Calculated properties

- monoclinic GdGaO3 (space group C2/m): r2SCAN Γ-point frequency of the computational cell's topmost phonon branch 711.6 cm^-1, largest local magnetic moment (spin contribution) 6.899 μB
- cubic CrIr3 (space group Pm-3m), +2% axial strain in the [111] direction: optB86b-vdW atomic volume 14 Å³ per atom
- rhombohedral GaAl4P3As2 (space group R3m): PBEsol directionally averaged hole effective mass (harmonic mean) 0.264 m_0
- orthorhombic SnPb5SiO8 (space group Imm2): HSE06 (remark: doubtful: it includes the strain energy of another functional's geometry) ΔE_mix vs. F-43m Sn6SiO8 and F-43m Pb6SiO8 -6.701 meV per atom
- cubic NiZrF6 (space group Fm-3m), (001) plane strained biaxially by +1.5%, remaining dimensions unchanged: r2SCAN (remark: without LO-TO splitting) ω_max(Γ) 643 cm^-1
- AlSi2HS (space group P3m1): PBE0 calculated VBM–CBM gap 2.5 eV
- monoclinic NiPtAg2O4 (space group P2/m), -1.5% axial strain in the [010] direction: PBEsol (remark: without LO-TO splitting) ω_max(Γ) 658 cm^-1
- orthorhombic TaRu (space group Pnma): LDA (remark: doubtful: it includes the strain energy of another functional's geometry) E_f -0.2 eV atom⁻¹
- tetragonal AgGa3As2S2 (space group P-4m2): BLYP elastic constant C44 32.20 GPa, Poisson's ratio (Hill) 0.265, longitudinal sound speed in the polycrystalline material 4.363 km s⁻¹, transverse elastic wave velocity in the polycrystal 2.469 km s⁻¹, elastic Debye temperature θ_D 281.4 K
- hexagonal RbAu5 (space group P6/mmm): rev-vdW-DF2 atomic volume 22 Å³ per atom [observed: volume 21.29 Å³/atom (diffraction)]
- tetragonal Pt5AlSn (space group P4/mmm): r2SCAN atomic volume 17 Å³ per atom
- orthorhombic In3VO4 (space group Imm2): r2SCAN calculated VBM–CBM gap 1.2 eV